Compound	Symmetry	Case	Method	Result	expt.
NiCo3GeSi3	R3	-	PBEsol	bulk modulus B0 218 GPa	-
β-cristobalite SiO2	I-42d	+3% biaxial strain in the (110) plane	MACE-MPA-0 (machine-learned potential)	cell volume per atom 16.7 Å^3/atom	unstrained SiO2 (P3221): volume = 12.57 Å³/atom (diffraction)